Q: What does DFT (LDA) give for N3VZr2 in I4/mmm, No. 139 (remark: not the ground state; doubtful)?
A: The volume is 10.7 Å³ per atom.

In the lab, unstrained PtS (P42/mmc) shows a volume of 18.36 Å³/atom (diffraction).
Q: What does DFT (r2SCAN) give for cooperite (PtS) ((001)-plane biaxial strain: -4.5%)?
A: The volume is 17.7 Å³ per atom.

Q: What does DFT-PBEsol give for GaGeHSr in P3m1, No. 156?
A: The volume is 18.5 Å³ per atom.

Experimentally, unstrained AsMgNa (P4/nmm) has a volume of 23.18 Å³/atom (diffraction).
Q: What does DFT (LDA) give for AsMgNa in P4/nmm, No. 129 ((001)-plane biaxial strain: -2%)?
A: The volume is 21.2 Å³ per atom.

In the lab, unstrained O2Si (P3221) shows a volume of 12.54 Å³/atom (diffraction).
Task: estimate the DFT-PBEsol result for β-cristobalite O2Si in I-42d, No. 122 ((001)-plane biaxial strain: +3%).
Answer: volume 15.9 Å³ per atom

Experiment gives unstrained BrNa (Fm-3m) a volume of 26.65 Å³/atom (305 K, diffraction).
Task: estimate the r2SCAN+D3(BJ) result for NaCl-type BrNa (+1% strain applied along the [001] axis).
Answer: volume 25.8 Å³ per atom

In experiments on unstrained BaS (Fm-3m), the volume is 32.58 Å³/atom (diffraction).
Q: What does r2SCAN+D3(BJ) give for rocksalt BaS ((001)-plane biaxial strain: +1%)?
A: The volume is 33.4 Å³ per atom.

Q: What does DFT (r2SCAN) give for C2SiZr in R3m, No. 160?
A: The volume is 13.4 Å³ per atom.

When ScSb (Fm-3m) is measured, the volume is 24.87 Å³/atom (diffraction).
Task: estimate the MS2 result for rock-salt ScSb in Fm-3m.
Answer: volume 24.9 Å³ per atom

Experimentally, AgGaSe2 (I-42d) has a volume of 24.26 Å³/atom (diffraction).
Q: What does DFT-PBEsol give for chalcopyrite AgGaSe2 in I-42d, No. 122?
A: The volume is 24.3 Å³ per atom.

In the lab, TiB2 (P6/mmm) shows a volume of 8.59 Å³/atom (diffraction).
Task: estimate the PW91 result for AlB2-type TiB2 in P6/mmm.
Answer: volume 8.6 Å³ per atom

Q: What does rVV10 give for CuIrMoW in Pmm2, No. 25?
A: The volume is 15.0 Å³ per atom.

Task: estimate the DFT (LDA) result for BeS2Zn in P-4m2, No. 115 (-3.6% strain applied along the [100] axis).
Answer: volume 15.8 Å³ per atom

Q: What does PET-OMAD-S (machine-learned potential) give for Heusler InPd2Sc in Fm-3m, No. 225?
A: The volume is 17.0 Å³ per atom.

In the lab, unstrained O3Re (Pm-3m) shows a volume of 13.02 Å³/atom (diffraction).
Task: estimate the SevenNet-0 (machine-learned potential) result for cubic O3Re ((111)-plane biaxial strain: -1%).
Answer: volume 13.5 Å³ per atom

Q: What does DFT-PBE give for CdS3Zn2 in I-4m2, No. 119?
A: The volume is 22.0 Å³ per atom.